{"compound": "ferroelectric LiNbO3", "space_group": "R3c", "system": "(11-20) surface, 10.4 Å film", "method": "DFT (PBE)", "ionisation energy [eV]": 6.7}
{"compound": "AlCu2GaO4", "space_group": "P-3m1", "method": "HSE03", "calculated largest energy gap near the Fermi level [eV]": 2.696, "calculated occupied-unoccupied gap [eV]": 2.696, "experiment": "CuAl0.5Ga0.5O2 (alloy, R-3m): band gap = 2.84 eV (optical absorption)"}
{"compound": "Ga2AlN2As", "space_group": "P3m1", "system": "neutral aluminum-on-gallium antisite (4-fold site), supercell size: 24 atoms, reference: pure elements", "method": "DFT (r2SCAN)", "remark": "doubtful: it includes the strain energy of another functional's geometry", "formation energy E_f [eV]": -0.9}
{"compound": "1T-TiSe2", "method": "PBE+D3(BJ)", "lattice constant a [angstrom]": 3.481, "c-axis length [angstrom]": 5.861, "experiment": "a = 3.54 Å (CdI2 type)"}
{"compound": "Hf2Zr3MoN6", "space_group": "Pm", "method": "DFT (PBEsol)", "lattice constant a [angstrom]": 3.093, "lattice constant b [angstrom]": 5.466, "c-axis length [angstrom]": 8.154}
{"compound": "SnGeO4(010) surface", "space_group": "P21/c", "system": "9.4 Å thick layer", "method": "rigid-ion Morse (force field)", "specific surface energy [J m⁻²]": 2.1}
{"compound": "SnGe5N8", "space_group": "Pm", "system": "neutral germanium vacancy defect (site 1 of 5), periodic cell with 28 atoms", "method": "HSE03", "calculated occupied-unoccupied gap [eV]": 0.673, "total magnetization of the cell [Bohr magnetons]": 4, "maximum spin magnetic moment on a single atom [Bohr magnetons]": 0.675}
{"compound": "SnIrO4(110) surface", "space_group": "I41md", "system": "6.9 Å thick layer", "method": "MACE-MPA-0 (machine-learned potential)", "specific surface energy [J m⁻²]": 1.2}